CuS8 in P2_12_12 by PBE → volume 30.2 Å³/atom
NaMnSnO4 in Pnma by r2SCAN+U+rVV10 → volume 11.4 Å³/atom
Zn11La3 in Immm by r2SCAN → volume 19.3 Å³/atom
TaF3 in P-1 by r2SCAN+rVV10 → volume 14.8 Å³/atom
Ba2Se2O7 in P2_1/m by r2SCANh → volume 16.7 Å³/atom
SnEu3I8 in R-3m by r2SCAN+rVV10 → volume 42.8 Å³/atom
Na2ICl3 in P6_3/mmc by r2SCAN → volume 28.1 Å³/atom
Re4Ti3Si2 in P-6 by r2SCAN → volume 14.8 Å³/atom
Ru3Pa3Th4 in Cmcm by r2SCAN → volume 26.1 Å³/atom
sulphuric acid in C2/c by r2SCAN → volume 11.1 Å³/atom [lab value: volume 11.15 Å³/atom (diffraction)]
AlLa2Li in Fm-3m by r2SCAN → volume 28.4 Å³/atom
Zn8Hf4La in P6/mmm by PBEsol → volume 17.4 Å³/atom
BiLu2Sm2Sb in I4mm by r2SCAN → volume 28.9 Å³/atom
cubic perovskite CsCaF3 in Pm-3m by r2SCAN → volume 18.4 Å³/atom
potassium silver trifluoride in Pnma by HSE06 → volume 16.6 Å³/atom [lab value: volume 16.09 Å³/atom (293 K, diffraction)]
NbRb3Se4 in P-42_1c by PBE → volume 38.0 Å³/atom
IrZnLi4O6 in C2 by r2SCAN → volume 9.0 Å³/atom
Ta4LuB5 in Imma by PBE → volume 12.5 Å³/atom
CoBa2O4 in P2_1/c by r2SCAN+U → volume 17.0 Å³/atom [lab value: volume 16.64 Å³/atom (293 K, diffraction)]
CsHgSF in C2/m by HSE06 → volume 34.5 Å³/atom
ZrSc2As2Se2 in C2/m by r2SCAN+rVV10 → volume 22.7 Å³/atom
bismuth oxyselenide in Pnma by r2SCAN+D4 → volume 20.0 Å³/atom [lab value: Bi2O2Se (I4/mmm): volume 18.49 Å³/atom (diffraction)]
Fe3TiS4 in P-43m by r2SCAN → volume 20.6 Å³/atom
BaSr4PbBi2 in I-4m2 by r2SCAN → volume 49.3 Å³/atom